Calculated properties

HSE06 predicts that TaNbMoPd (space group F-43m) (remark: doubtful: it includes the strain energy of another functional's geometry) has a ΔE_f of -0.12 eV/atom. r2SCAN gives tetragonal Pd₂AuCu₃ (space group P4/mmm, #123) an average DOS within approximately ±0.2 eV of the Fermi level of 0.259 states/eV per atom. PBEsol predicts that orthorhombic MnFe (space group Cmmm, #65) (remark: doubtful) has a mass density of 8.829 g/cm³, an average nearest-neighbor distance of 2.435 Å, a lattice parameter a of 3.468 Å, a b-axis lattice constant of 10.37 Å, a lattice parameter c of 3.475 Å and an average nearest-neighbor distance at the 12-coordinate Fe site of 2.452 Å. HISS predicts that hexagonal MoAl₅ (space group P6̄2m, #189) has an atomic volume of 15.2 Å3/atom. In the lab, MoAl5 (R-3c) shows a volume of 15.47 Å³/atom (diffraction). r2SCAN predicts that tetragonal VPt (space group P4/mmm, #123) (-1% [001] uniaxial strain) (remark: without LO-TO splitting) has a maximum zone-center phonon frequency (no LO-TO splitting) of 237 cm^-1. PBEsol+D3(BJ) gives monoclinic MgZnSn₂As₄ (space group Pc, #7) a ΔE_f of -0.12 eV/atom. LAK gives cubic MnCo₂Ge (space group Fm3̄m, #225) a total magnetic moment per atom of 1.27 μ_B/atom. In the lab, it shows a saturation moment per atom of 1.28 μB. PET-OMAD-S (machine-learned potential) gives rhombohedral Ti₂AuC (space group R3m, #160) a lowest Γ-point phonon frequency excluding acoustic modes (imaginary reported as negative) of 92.32 cm^-1. r2SCAN gives tetragonal Ga₆As₅Sb (space group P4̄m2, #115) (remark: without LO-TO splitting) a maximum zone-center phonon frequency (no LO-TO splitting) of 276 cm^-1. r2SCAN gives orthorhombic magnesium orthostannate (Mg₂SnO₄) (space group Pbam, #55) a mass density of 4.952 g/cm³, an average nearest-neighbor distance of 2.029 Å, a lattice parameter a of 5.140 Å, a b-axis lattice constant of 9.836 Å, a lattice parameter c of 3.068 Å and a closest interatomic contact involving tin of 2.069 Å. As measured, Mg2SnO4 (spinel, Fd-3m) has a density of 4.864 g/cm³ (X-ray density). PET-OMAD-S (machine-learned potential) predicts that monoclinic Li₂Ga₂S₃Se (space group C2, #5) has a ΔE_f of -1.00 eV/atom. r2SCAN gives stannite Cu2CdSnS4 (space group I-42m) (at 6 GPa) an atomic volume of 19.8 Å3/atom. MACE-MPA-0 (machine-learned potential) gives cubic Zn₂LaCu (space group F4̄3m, #216) a lowest Γ-point phonon frequency excluding acoustic modes (imaginary reported as negative) of 68.71 cm^-1. HSEsol gives tetragonal aluminum phosphide (AlP) (space group P4₂/mnm, #136) a calculated bandgap energy of 2.43 eV. Experimentally, AlP (F-43m) has a band gap of 2.42 eV (298 K). HSE06+D3 predicts that orthorhombic ordered Si₀.₅Ge₀.₅Cl₂ (space group Pmn2₁, #31) has a highest zone-center phonon frequency of the computed cell of 613.7 cm^-1 and an enthalpy of mixing ΔH_mix from the Pnma end members SiCl₂ and GeCl₂ of 1.404 meV/atom. HSE06 gives rhombohedral Au₃TaS₃Te (space group R3m, #160) a calculated E_g^dir of 2.225 eV.